First-principles data

Task: estimate the HSE06@PBE result for a (11-20)-oriented layered hexagonal AlN surface [P6_3/mmc] (film thickness 16.5 Å).
Answer: calculated Eg 3.2 eV
As measured, bulk AlN (hexagonal, P63mc) has a band gap of 5.9 eV (293 K).

Q: What does PBE give for Hf on a lattice site in bcc W (substituted fraction x = 1/32)?
A: The average DOS within approximately ±0.4 eV of the Fermi level is 0.430 states/eV per atom.

Task: estimate the MACE-MPA-0 (machine-learned potential) result for GaAl2NP2 [I-4m2].
Answer: enthalpy of formation -0.7 eV/atom

Q: What does PET-MAD-S 1.6 (machine-learned potential) give for a neutral Nb vacancy in a sheet of NbSSe (36-atom cell, μi = μi(pure element))?
A: The formation enthalpy is 5.2 eV.

Task: estimate the PBE result for a neutral Mg vacancy in MgCl2 [P42/mnm] (under -1% of biaxial strain in the (001) plane, 24-atom cell, Mg-rich).
Answer: formation enthalpy 7.6 eV

Task: estimate the LDA result for a (100)-oriented tetragonal Ni2MnGa surface [I4/mmm] (film thickness 7.5 Å).
Answer: calculated Eg 0.0 eV
When bulk Ni2MnGa (phase not stated) is measured, the band gap is 0 eV (metallic, no gap).

Q: What does PBEsol give for a (001) film of HfNi (about 8 Å thick, with Zr for the outermost Hf)?
A: The average DOS within approximately ±0.2 eV of the Fermi level is 0.850 states/eV per atom.

Q: What does rev-vdW-DF2 give for the (001) surface of LaNbO4 [I41/a] (5.9 Å film)?
A: The electron affinity (EA) is 2.7 eV.

Task: estimate the AM05 result for a (010)-oriented monoclinic BaSnS2 surface [P2_1/c] (film thickness 5.9 Å).
Answer: electron affinity (EA) 1.6 eV

Q: What does LDA give for zincblende SnGe?
A: The B0 is 55 GPa.

Q: What does TPSS give for a (11-20)-oriented anti-CdCl2-type Cs2O surface [R-3m] (film thickness 10.3 Å) (remark: doubtful: it includes the strain energy of another functional's geometry)?
A: The surface energy γ is 0.2 J/m2.

Q: What does MACE-MPA-0 (machine-learned potential) give for ZrO2 [P42/nmc]?
A: The atomic volume is 12 Å³ per atom.
As measured, ZrO2 (P42/nmc) has a volume of 11.16 Å³/atom (diffraction).

Task: estimate the HSE06 result for a sheet of hexagonal BAs [P6_3/mmc] (number of layers: 2) (remark: doubtful: the k-points may have missed a band edge, or a crossing of bands).
Answer: calculated Eg 0.7 eV
Measurements on bulk BAs (cubic, F-43m) find a band gap of 1.81 eV.

Task: estimate the RPBE+D3(BJ) result for a sheet of Ga2SeS [R3m] (1 layer).
Answer: calculated direct band gap 2.371 eV

Task: estimate the PBE result for a neutral N interstitial in trigonal InGaN2 [P3m1] (36-atom cell, μi = μi(pure element)).
Answer: formation enthalpy 3.1 eV

Q: What does HSE06 give for a sheet of monoclinic Mo2S3Se [P2_1/m] (1L) (remark: doubtful)?
A: The electron affinity (EA) is 3.8 eV.

Q: What does PBEsol give for the (110) surface of ScZrCu2 [P4/mmm] (6.8 Å film)?
A: The surface energy γ is 1.6 J/m2.

Task: estimate the PBEsol+D3(BJ) result for a (10-11)-oriented trigonal SnGe2 surface [P-3m1] (H-terminated 3.4 Å slab).
Answer: calculated direct band gap 0.750 eV

Task: estimate the MACE-MPA-0 (machine-learned potential) result for a (001)-oriented orthorhombic KNa2AuO2 surface [Pnnm] (film thickness 7.9 Å).
Answer: surface energy γ 0.5 J/m2

Task: estimate the MACE-MPA-0 (machine-learned potential) result for a neutral In vacancy (site 3 of 3) in ScInN2 [Pmm2] (24-atom cell, from the pure elements).
Answer: formation enthalpy 2.6 eV

Q: What does r²SCAN+D4 give for a neutral Ga vacancy (site 3 of 3) in Ga3AlO6 [R3] (40-atom cell)?
A: The calculated largest energy gap near the Fermi level is 3.466 eV and the calculated energy gap between occupied and unoccupied states is 0.303 eV.
As measured, Al0.5Ga1.5O3 (alloy, monoclinic beta, C2/m) has a band gap of 5.15 eV (film, XPS energy loss onset).

Q: What does PBE0@PBE give for a neutral Te vacancy (next to 3 Cd and 1 Zn) in rhombohedral ZnCdTe2 [R3m] (28-atom host supercell)?
A: The calculated largest energy gap near the Fermi level is 2.513 eV and the calculated energy gap between occupied and unoccupied states is 2.513 eV.

Q: What does PBE give for Li substituting for Cu in TiCuAl4 [Cmmm] (1 in 4)?
A: The average DOS within approximately ±0.4 eV of the Fermi level is 0.490 states/eV per atom.

Q: What does vdW-DF-C09 give for a sheet of monoclinic ZrMo3Se3Te5 [Pm] (1L)?
A: The average DOS within approximately ±0.2 eV of the Fermi level is 0.523 states/eV per atom.